DFT results

When NbZrO4 [P4/mmm] is calculated with r²SCAN, the volume is 10.6 Å³/atom. When SnCs4S4 [P-43m] (uniaxial [110] strain of +1.5%) is calculated with PET-MAD-S 1.6 (machine-learned potential), the volume is 38.6 Å³/atom. We ran RPBE on Pd [Fm-3m] and found that its volume is 15.8 Å³/atom. As measured, it has a volume of 14.75 Å³/atom (diffraction). When ordered Hf0.5Zr0.5C [Cm] is calculated with GGA-PBE, the volume is 12.8 Å³/atom. When ordered Cd0.25Zn0.75O [P3m1] is calculated with GGA-PBEsol, the volume is 12.9 Å³/atom. When ScLuSi2O7 [C2] (+2.4% equibiaxial strain in (100)) is calculated with r²SCAN, the volume is 12.3 Å³/atom. When ordered W0.6Mo0.4Si2 [Fmmm] is calculated with CHGNet 0.3.0 (machine-learned potential), the volume is 13.6 Å³/atom. When YCrO4 [I41/a] (-1% biaxial strain in the (001) plane) is calculated with PET-OMat-S (machine-learned potential), the volume is 11.9 Å³/atom. Experimentally, unstrained YCrO4 (I41/amd) has a volume of 13.17 Å³/atom (diffraction).